Computed values

Compound & Space group & System & observed & Functional & Result \\
\hline
Hf1 N4 Nb2 V1 & No. 187 & - & - & DFT (PBEsol) & average DOS within approximately ±0.2 eV of the Fermi level 0.256 states/eV per atom; G_VRH 185.4 GPa; VRH Young's modulus 465.7 GPa; c11 579.8 GPa; c12 183.3 GPa; c13 174.0 GPa \\
B2 NiGa & No. 221 & - & - & WC & average DOS within approximately ±0.2 eV of the Fermi level 0.427 states/eV per atom; Fermi-surface average of v_F 7.314 10⁵ m/s; directionally averaged bare plasma frequency 7.299 eV; ρ_0λ averaged over transport directions 6.995 10⁻¹⁶ Ω m² \\
L12 ScGa3 & Pm-3m & -1.5% biaxial strain in the (111) plane & - & DFT (PBE) & average DOS within approximately ±0.2 eV of the Fermi level 0.437 states/eV per atom; elastic strain energy 3.818 meV/atom; average in-plane normal stress (+ tensile, − compressive) -2.163 GPa \\
A15 V3Sn & Pm-3n & - & - & revPBE & average DOS within approximately ±0.2 eV of the Fermi level 1.440 states/eV per atom \\
YRh2 & Fd-3m & - & - & DFT (PBE) & average DOS within approximately ±0.2 eV of the Fermi level 0.554 states/eV per atom \\
Ti3Pt & Pm-3n & - & - & r2SCAN meta-GGA & average DOS within approximately ±0.2 eV of the Fermi level 1.150 states/eV per atom \\
C2 Nb1 Ta1 & No. 123 & - & - & r2SCAN meta-GGA & average DOS within approximately ±0.2 eV of the Fermi level 0.326 states/eV per atom; Fermi-surface average of v_F 8.982 10⁵ m/s; directionally averaged bare plasma frequency 7.888 eV; ħω_p,ab 7.842 eV; Drude plasma energy ħω_p along the c axis 7.979 eV; ρ_0λ averaged over transport directions 7.243 10⁻¹⁶ Ω m² \\
Cu1 Zr1 & No. 129 & - & - & r2SCAN meta-GGA & average DOS within approximately ±0.2 eV of the Fermi level 0.569 states/eV per atom; Fermi-surface average of v_F 5.031 10⁵ m/s \\
yttrium nickel borocarbide & No. 139 & - & plasma energy = 4.25 eV (reflectance and EELS) & r2SCAN meta-GGA & average DOS within approximately ±0.2 eV of the Fermi level 0.465 states/eV per atom; directionally averaged bare plasma frequency 4.760 eV; ħω_p,ab 4.940 eV; Drude plasma energy ħω_p along the c axis 4.378 eV; ρ_0λ averaged over transport directions 9.554 10⁻¹⁶ Ω m²; basal-plane ρλ 8.823 10⁻¹⁶ Ω m² \\
TiVB2 & P4/mmm & - & - & PBEsol+SOC & average DOS within approximately ±0.2 eV of the Fermi level 0.379 states/eV per atom; Fermi-surface average of v_F 5.866 10⁵ m/s \\
WRu2In & Fm-3m & on the lattice of WRu2Al & - & r2SCAN+SOC & average DOS within approximately ±0.2 eV of the Fermi level 1.050 states/eV per atom; Fermi-surface average of v_F 2.150 10⁵ m/s \\
rock-salt yttrium antimonide & - & - & - & RPBE & average DOS within approximately ±0.2 eV of the Fermi level 0.140 states/eV per atom \\